{"formula": "FeCrNa6Si2C2O14", "sg": "Pm, monoclinic", "xc": "PBEsol", "remark": "not the ground state", "magnetization M [μ_B/atom]": 0.31}
{"formula": "MnHf3N(110) slab", "sg": "Cmcm, orthorhombic", "case": "6.2-Å-thick slab", "xc": "r2SCAN", "remark": "doubtful", "magnetization M [μ_B/atom]": 0.24}
{"formula": "MnNiSe2", "sg": "P-3m1", "case": "(10-10) surface, 9.4 Å film", "xc": "HSE06", "remark": "doubtful", "magnetization M [μ_B/atom]": 0.75}
{"formula": "Pt5Ni", "case": "(010) film, about 12 Å thick, with Pd for the outermost Pt", "xc": "r2SCAN", "remark": "doubtful", "magnetization M [μ_B/atom]": 0.41}
{"formula": "Pt6Cr2B(111) slab", "sg": "Fm-3m, cubic", "case": "4.6-Å-thick slab", "xc": "PBEsol", "magnetization M [μ_B/atom]": 0.68}
{"formula": "VNi", "sg": "P4/nmm", "case": "(001) surface, 10.8 Å film", "xc": "PBEsol+SOC", "magnetization M [μ_B/atom]": 0.40}
{"formula": "Co6Mn4SiGe", "sg": "Amm2, orthorhombic", "xc": "r2SCAN", "magnetization M [μ_B/atom]": 1.54}
{"formula": "Ni4MnGe(100) slab", "sg": "C2/m, monoclinic", "case": "7.5-Å-thick slab", "xc": "HSE06", "magnetization M [μ_B/atom]": 1.08}
{"formula": "CoBaTe2O8", "sg": "C2/m, monoclinic", "xc": "r2SCAN", "magnetization M [μ_B/atom]": 0.25}
{"formula": "UPTe", "sg": "I4/mmm, tetragonal", "xc": "HISS", "magnetization M [μ_B/atom]": 0.72, "measured": "saturation moment per atom = 0.4567 μB (5 K, spontaneous moment from easy-axis magnetisation)"}
{"formula": "full-Heusler Mn2TiGe(110) slab", "case": "4.1-Å-thick slab", "xc": "PBEsol", "remark": "doubtful", "magnetization M [μ_B/atom]": 0.83}
{"formula": "CrBaP2O7", "sg": "P-1, triclinic", "xc": "HSE06", "magnetization M [μ_B/atom]": 0.36}
{"formula": "LuGdO3(001) slab", "sg": "Pnma, orthorhombic", "case": "5.6-Å-thick slab", "xc": "HISS", "magnetization M [μ_B/atom]": 1.40}
{"formula": "CoFe5Mn2(11-20) slab", "sg": "R3m, rhombohedral", "case": "4.8-Å-thick slab", "xc": "PBEsol", "remark": "doubtful", "magnetization M [μ_B/atom]": 1.00}
{"formula": "PdCr2Te6", "sg": "P-31m, trigonal", "xc": "PBEsol+SOC", "magnetization M [μ_B/atom]": 0.58}
{"formula": "Pt6Co7(10-11) slab", "sg": "R-3m, rhombohedral", "case": "12.1-Å-thick slab", "xc": "PBEsol", "magnetization M [μ_B/atom]": 1.18}
{"formula": "Al2CoIr(110) slab", "sg": "P4/mmm, tetragonal", "case": "6.2-Å-thick slab", "xc": "PBEsol", "magnetization M [μ_B/atom]": 0.00}
{"formula": "Co3IrRu(010) slab", "sg": "Imm2, orthorhombic", "case": "3.5-Å-thick slab", "xc": "HISS", "magnetization M [μ_B/atom]": 1.82}
{"formula": "Hf4CoAg", "sg": "P4/mmm", "case": "(110) surface, 4.5 Å film", "xc": "mBEEF", "magnetization M [μ_B/atom]": 0.00}
{"formula": "Rh2NiGe", "sg": "Fm-3m", "case": "(110) surface, 8.3 Å film", "xc": "HSE06", "remark": "doubtful: the cells may be in different spin or electronic states, so their differences needn't come from the stated change", "magnetization M [μ_B/atom]": 0.50}
{"formula": "Ni2SmB2C", "sg": "I4/mmm, tetragonal", "xc": "BEEF-vdW", "magnetization M [μ_B/atom]": 0.93}
{"formula": "Ca2MnI6", "sg": "R-3", "xc": "rVV10", "magnetization M [μ_B/atom]": 0.56}
{"formula": "Nb2WVS8", "sg": "Pmm2", "xc": "r2SCAN+D3(BJ)-ATM", "remark": "doubtful", "magnetization M [μ_B/atom]": 0.19}
{"formula": "GaEr", "sg": "Cmcm, orthorhombic", "xc": "LDA (VWN)", "magnetization M [μ_B/atom]": 1.28}
{"formula": "GdAu2In", "sg": "Fm-3m", "xc": "r2SCAN", "magnetization M [μ_B/atom]": 1.79}
{"formula": "WCr2MnO8(010) slab", "sg": "Cmmm, orthorhombic", "case": "9.6-Å-thick slab", "xc": "HSE06", "remark": "not the ground state", "magnetization M [μ_B/atom]": 0.75}
{"formula": "Cu3NiCo(110) slab", "sg": "I4mm, tetragonal", "case": "5.3-Å-thick slab", "xc": "r2SCAN+rVV10", "magnetization M [μ_B/atom]": 0.52}
{"formula": "Ga4Co4RhIr3Hf4", "sg": "P-43m, cubic", "xc": "PBEsol", "magnetization M [μ_B/atom]": 0.23}
{"formula": "AgEuSeF", "case": "(101)-oriented film, thickness ≈ 11 Å", "xc": "r2SCAN", "magnetization M [μ_B/atom]": 1.75}
{"formula": "Co2Si", "sg": "Pnma", "case": "(110) surface, 7.3 Å film", "xc": "PBEsol", "magnetization M [μ_B/atom]": 0.42}
{"formula": "AgNiCo3Nb", "sg": "R3m, rhombohedral", "xc": "HSE06", "magnetization M [μ_B/atom]": 0.80}
{"formula": "Sn2Co2Ca(100) slab", "sg": "I4/mmm, tetragonal", "case": "6.3-Å-thick slab", "xc": "PBEsol", "magnetization M [μ_B/atom]": 0.20}